Computed values

With GGA-PBE, we obtain for ScGaN2 [P4/mmm] an elastic constant C44 of 148.3 GPa. Calculations on Ni3Co3Al2 [P-6m2, hexagonal] with SevenNet-l3i5 (machine-learned potential) yield a bulk modulus of 183 GPa. Calculations on SnSi4C5 [P3m1, trigonal] (-1% uniaxial strain along [1-100]) with optB88-vdW yield a hole mass (harmonic mean over directions) of 0.604 m_e. With MACE-MPA-0 (machine-learned potential), we obtain for Sc10Ge3Si3 [P-62m, hexagonal] an elastic constant C44 of 60.65 GPa, a Poisson's ratio (Hill average) of 0.175, a longitudinal speed of sound in a polycrystal of 6.497 km/s, a transverse speed of sound in a polycrystal of 4.078 km/s and an elastic Debye temperature of 492.2 K. With GGA-PBEsol, we obtain for Ag2CuSn [P-6m2, hexagonal] (at 4 GPa) a calculated band gap of 0.0 eV. With HSE06@PBE, we obtain for CdHgPCl [Pmm2, orthorhombic] (-2.4% biaxial strain in the (010) plane) a calculated band gap of 1.5 eV. With revPBE, we obtain for PbZrO3 [Pm-3m, cubic] (remark: doubtful) a hole mass (harmonic mean over directions) of 0.469 m_e. With PET-OMAD-S (machine-learned potential), we obtain for Pd2SeTe [P-6m2] (+2% biaxial strain in the (11-20) plane, other dimensions held) an energy relative to the unstrained cell of 11.55 meV/atom and a mean in-plane stress, positive in tension of 4.516 GPa. When K2SeBr6 (Fm-3m) is measured, the volume is 30.91 Å³/atom (diffraction). Calculations on cubic K2SeBr6 [Fm-3m, cubic] with PET-MAD-S 1.6 (machine-learned potential) yield a volume of 32 Å³ per atom. Calculations on Fe4CoPtNi4 [Pm, monoclinic] with EAM (force field) yield a shear modulus (Hill average) of 52.84 GPa, a Young's modulus (Hill average) of 142.5 GPa, a Poisson's ratio (Hill average) of 0.349, a longitudinal speed of sound in a polycrystal of 4.682 km/s, a transverse speed of sound in a polycrystal of 2.256 km/s and an elastic Debye temperature of 335.6 K. With RPBE, we obtain for In3AlBi4 [P3m1, trigonal] a bulk modulus of 29 GPa. With ADP (force field), we obtain for Cu [I4/mmm, tetragonal] (at 9 GPa) an enthalpy relative to the hcp structure of 38.63 meV/atom. With r²SCAN, we obtain for CdZnV2O7 [Ima2, orthorhombic] a magnetic moment of 0.0 μB per atom. Calculations on wolframite-type ScTaO4 with GW (G0W0@PBE) yield a calculated smallest direct gap of 5.710 eV. With GW (G0W0@PBE), we obtain for GeSnO4 [Cmmm, orthorhombic] a calculated smallest direct gap of 2.640 eV. Experimentally, GaAs (F-43m) has a volume of 22.59 Å³/atom (diffraction). Calculations on zinc-blende GaAs with GGA-PBE yield a volume of 24 Å³ per atom.